Calculated properties

Formula & Space group & Case & Theory & Remark & Result & observed \\
\hline
IrRh & #123 & -1.5% biaxial strain in the (001) plane & DFT-PBE & - & lowest q = 0 optical phonon frequency ν$_{opt}$ (minus sign if imaginary) 163.0 cm^-1 & - \\
WMo & Cmmm & +1.5% biaxial strain in the (010) plane & CHGNet 0.3.0 (machine-learned potential) & - & lowest q = 0 optical phonon frequency ν$_{opt}$ (minus sign if imaginary) 60.93 cm^-1 & - \\
ZrRu2N3 & P-3m1 & - & PET-OMat-S (machine-learned potential) & - & lowest q = 0 optical phonon frequency ν$_{opt}$ (minus sign if imaginary) -129.6 cm^-1 & - \\
WTeO$_{6}$ & #99 & - & PET-OMAD-S (machine-learned potential) & - & lowest q = 0 optical phonon frequency ν$_{opt}$ (minus sign if imaginary) -146.3 cm^-1 & - \\
ScNbTe$_{3}$ & #148 & - & PET-OMAD-S (machine-learned potential) & - & lowest q = 0 optical phonon frequency ν$_{opt}$ (minus sign if imaginary) -57.32 cm^-1 & - \\
GaAs & #186 & on the lattice of InAs & revPBE & - & lowest q = 0 optical phonon frequency ν$_{opt}$ (minus sign if imaginary) 57.65 cm^-1 & - \\
MoCoAl10 & R-3 & - & EAM (force field) & doubtful: it relaxed to a cell whose proportions differ from the given one's by over 8% & lowest q = 0 optical phonon frequency ν$_{opt}$ (minus sign if imaginary) 64.32 cm^-1 & - \\
fluorite CaF$_{2}$ & - & - & DFT-PBEsol & - & lowest q = 0 optical phonon frequency ν$_{opt}$ (minus sign if imaginary) 249.0 cm^-1; average high-frequency dielectric constant 2.324 & electronic permittivity = 2.05 \\
In2SeS & R3m & -0.75% biaxial strain in the (0001) plane & PET-OMAD-S+D3(BJ) (machine-learned potential) & - & lowest q = 0 optical phonon frequency ν$_{opt}$ (minus sign if imaginary) 24.96 cm^-1 & - \\
GeSi$_{2}$ & #156 & -2.4% biaxial strain in the (11-20) plane & DFT-PBEsol & - & lowest q = 0 optical phonon frequency ν$_{opt}$ (minus sign if imaginary) 65.34 cm^-1 & - \\
GaAlAsSb & C2/m & - & PET-OMAD-S (machine-learned potential) & - & lowest q = 0 optical phonon frequency ν$_{opt}$ (minus sign if imaginary) -82.54 cm^-1 & - \\
SiGeN$_{2}$O & #4 & -1% biaxial strain in the (100) plane & DFT-PBEsol & - & lowest q = 0 optical phonon frequency ν$_{opt}$ (minus sign if imaginary) 159.6 cm^-1; average high-frequency dielectric constant 3.718; mean long-wavelength refractive index 1.928 & - \\
NiPt$_{3}$Si$_{4}$ & #107 & - & MACE-MPA-0 (machine-learned potential) & - & lowest q = 0 optical phonon frequency ν$_{opt}$ (minus sign if imaginary) 66.84 cm^-1 & - \\
TiSi$_{2}$O$_{6}$ & #21 & +1.5% biaxial strain in the (001) plane & DFT-PBEsol & - & lowest q = 0 optical phonon frequency ν$_{opt}$ (minus sign if imaginary) 10.72 cm^-1; average high-frequency dielectric constant 2.767; mean long-wavelength refractive index 1.663 & - \\
alpha-quartz GeO$_{2}$ & #154 & +2.4% biaxial strain in the (0001) plane & DFT-PBE & - & lowest q = 0 optical phonon frequency ν$_{opt}$ (minus sign if imaginary) 103.0 cm^-1; average high-frequency dielectric constant 3.069; mean long-wavelength refractive index 1.752; birefringence (n$_{e}$ − n$_{o}$) 0.014 & unstrained GeO2 (P42/mnm): electronic permittivity = 4.1 (in the basal plane); unstrained GeO2 (hexagonal, P3121): size of the birefringence = 0.04; unstrained GeO2 (quartz, P3121): refractive index = 1.735 \\
Mo$_{2}$TiNbN$_{4}$ & #47 & - & MACE-MPA-0 (machine-learned potential) & - & lowest q = 0 optical phonon frequency ν$_{opt}$ (minus sign if imaginary) -206.9 cm^-1 & - \\
CoSe & P63/mmc & -1.2% uniaxial strain along [0001] & PET-OMat-S (machine-learned potential) & - & lowest q = 0 optical phonon frequency ν$_{opt}$ (minus sign if imaginary) 78.53 cm^-1 & - \\
ordered ZnTe$_{0.25}$Se$_{0.75}$ & #160 & - & MACE-MPA-0+D3(BJ) (machine-learned potential) & - & lowest q = 0 optical phonon frequency ν$_{opt}$ (minus sign if imaginary) 32.73 cm^-1 & - \\
NbWS$_{4}$ & - & nanosheet, +2.4% biaxial strain in its plane & GFN1-xTB (tight binding) & - & lowest q = 0 optical phonon frequency ν$_{opt}$ (minus sign if imaginary) 100.7 cm^-1 & - \\
TlIn$_{3}$N$_{4}$ & #156 & - & SevenNet-0 (machine-learned potential) & - & lowest q = 0 optical phonon frequency ν$_{opt}$ (minus sign if imaginary) 45.65 cm^-1 & - \\
Hf$_{2}$ZrMoN$_{4}$ & #99 & - & PET-OMat-S (machine-learned potential) & - & lowest q = 0 optical phonon frequency ν$_{opt}$ (minus sign if imaginary) 48.43 cm^-1 & - \\
In3GaTeSe3 & P3m1 & at 2 GPa & PET-OMat-S+D3(BJ) (machine-learned potential) & - & lowest q = 0 optical phonon frequency ν$_{opt}$ (minus sign if imaginary) 19.92 cm^-1 & - \\
Mg$_{2}$CdZnSe$_{4}$ & #8 & - & MACE-MPA-0 (machine-learned potential) & - & lowest q = 0 optical phonon frequency ν$_{opt}$ (minus sign if imaginary) 39.51 cm^-1 & - \\
Ti$_{2}$WMoSi$_{4}$ & #25 & - & DFT-PBEsol & - & lowest q = 0 optical phonon frequency ν$_{opt}$ (minus sign if imaginary) 111.3 cm^-1 & - \\
Cs$_{3}$KAg$_{2}$As$_{2}$ & #6 & - & PET-OMat-S (machine-learned potential) & - & lowest q = 0 optical phonon frequency ν$_{opt}$ (minus sign if imaginary) 36.71 cm^-1 & - \\
ordered Mg$_{0.5}$Zn$_{0.5}$O & #160 & at 6 GPa & DFT-PBE & - & lowest q = 0 optical phonon frequency ν$_{opt}$ (minus sign if imaginary) 112.4 cm^-1; average high-frequency dielectric constant 3.756 & - \\
K$_{2}$MgH$_{4}$ & #139 & - & DFT-PBEsol & - & lowest q = 0 optical phonon frequency ν$_{opt}$ (minus sign if imaginary) 111.7 cm^-1; average high-frequency dielectric constant 3.296; mean long-wavelength refractive index 1.816; birefringence (n$_{e}$ − n$_{o}$) -0.032 & - \\
InGa$_{2}$As$_{3}$ & #44 & +1% biaxial strain in the (010) plane, other dimensions held & MACE-MPA-0 (machine-learned potential) & - & lowest q = 0 optical phonon frequency ν$_{opt}$ (minus sign if imaginary) 60.64 cm^-1 & - \\
HfNbSi$_{2}$ & #59 & - & MACE-MPA-0 (machine-learned potential) & - & lowest q = 0 optical phonon frequency ν$_{opt}$ (minus sign if imaginary) -49.87 cm^-1 & - \\
PbCaZr2O6 & P4/mmm & - & SevenNet-l3i5 (machine-learned potential) & - & lowest q = 0 optical phonon frequency ν$_{opt}$ (minus sign if imaginary) -193.3 cm^-1 & - \\
LaRh$_{3}$Si$_{2}$ & #191 & - & vdW-DF & - & lowest q = 0 optical phonon frequency ν$_{opt}$ (minus sign if imaginary) 49.50 cm^-1 & - \\
GaN & - & - & DFT-PBE & - & lowest q = 0 optical phonon frequency ν$_{opt}$ (minus sign if imaginary) 137.6 cm^-1; average high-frequency dielectric constant 5.991 & electronic permittivity = 5.5 \\